Q: What does r2SCAN give for PaCeCaO5F (space group Cm)?
A: The E_form is -3.9 eV atom⁻¹.

Q: What does r2SCAN give for NbGe3 (space group P-1)?
A: The E_form is -0.2 eV atom⁻¹.

Q: What does r²SCAN+rVV10 give for HgPd3Te4 (space group C2/m)?
A: The E_form is -0.3 eV atom⁻¹.

Q: What does r2SCAN give for FeKO2 (space group Pbca)?
A: The E_form is -1.8 eV atom⁻¹.
As measured, it has a formation enthalpy of -691 kJ/mol (298 K, thermochemical tables).